First-principles data

According to CAM-B3LYP, monoclinic Br2O2Pb2Sr [C2/m, no. 12] (on the lattice of SrPb2O2Cl2) has a calculated band-gap energy of 6.00 eV.
According to HISS, orthorhombic As2Ga3P [Imm2, no. 44] (on the lattice of In3PAs2) has a calculated band-gap energy of 0.19 eV.
At the DFT (LDA) level, tetragonal B3N2P [I-4m2, no. 119] (-2.4% uniaxial strain along [110]) shows a calculated band-gap energy of 0.78 eV.
According to DFT (LDA), CdTi2C [R3m] has a calculated band-gap energy of 0.00 eV.
At the rMS-RPBEl level, orthorhombic AlV5 [Cmmm, no. 65] shows a calculated band-gap energy of 0.00 eV.
According to DFT-HSE06, hexagonal NiScSn [P63mc, no. 186] has a calculated band-gap energy of 0.00 eV.
According to HSEsol+SOC, monoclinic AgKO2 [C2/c, no. 15] has a calculated band-gap energy of 3.01 eV.
At the HSEsol level, Rh2PtNiAl4 [R-3m] (+4.5% shear strain between [1-100] and [0001]) shows a calculated band-gap energy of 0.00 eV.
According to HSE12+SOC, AlB2-type zirconium diboride [P6/mmm, no. 191] (+4.5% shear strain between [11-20] and [1-100]) has a calculated band-gap energy of 0.00 eV.
At the DFT-HSE06 level, rhombohedral ordered Cd0.25Hg0.5Zn0.25Te [R3m, no. 160] shows a calculated band-gap energy of 0.58 eV.
At the DD-r2SCANH level, monoclinic ordered Hf0.5Zr0.5SnS4 [C2/m, no. 12] shows a calculated band-gap energy of 1.40 eV.
At the DFT-HSE06 level, orthorhombic NSc2Zr [Immm, no. 71] shows a calculated band-gap energy of 0.00 eV.
Measurements on N2SrZn2 (P-3m1) find a band gap of 1.6 eV (powder). At the DFT-PBEsol level, trigonal N2SrZn2 [P-3m1, no. 164] shows a calculated band-gap energy of 0.62 eV.
At the HSEsol level, tetragonal CsLiMnTe2 [I-4m2, no. 119] (-0.8% biaxial strain in the (001) plane) (remark: not the ground state) shows a calculated band-gap energy of 2.03 eV.
At the DSH level, monoclinic CdSSe2Te3Zn5 [Cm, no. 8] shows a calculated band-gap energy of 2.04 eV.
According to GFN1-xTB (tight binding), hexagonal ordered Ge0.5Si0.5C [P-6m2, no. 187] (+0.5% uniaxial strain along [1-100]) (remark: doubtful: it relaxed to a cell whose proportions differ from the given one's by over 8%) has a calculated band-gap energy of 2.01 eV.
Experiment gives Ta2B (C16 (Al2Cu type), I4/mcm) a band gap of 0 eV (a metal, no gap). At the DFT (LDA) level, rhombohedral ditantalum boride [R3m, no. 160] shows a calculated band-gap energy of 0.00 eV.
Experimentally, unstrained Mo3Si (Pm-3n) has a band gap of 0 eV (a metal, no gap). At the DFT-HSE06 level, A15 Mo3Si [Pm-3n] (on the lattice of Ti3Si) shows a calculated band-gap energy of 0.00 eV.
According to DFT-PBEsol, tetragonal CrTa3 [P4/mmm, no. 123] (-1% biaxial strain in the (100) plane) has a calculated band-gap energy of 0.00 eV.
According to DFT-HSE06, tetragonal NbSnZr [I4/mmm, no. 139] (+2% biaxial strain in the (110) plane) has a calculated band-gap energy of 0.00 eV.
According to DFT (LDA), rhombohedral ordered AlP0.25As0.5Sb0.25 [R3m, no. 160] (+3% uniaxial strain along [0001], other dimensions held) has a calculated band-gap energy of 0.36 eV.
At the optB86b-vdW level, tetragonal CoCuRu2 [P4/mmm, no. 123] shows a calculated band-gap energy of 0.00 eV.
According to DFT-r2SCAN, orthorhombic Pb3Se2Te2Zn [Amm2, no. 38] has a calculated band-gap energy of 0.85 eV.
At the r2SCANh level, hexagonal AuCuO4Sc2 [P-6m2, no. 187] (at 4 GPa) shows a calculated band-gap energy of 3.17 eV.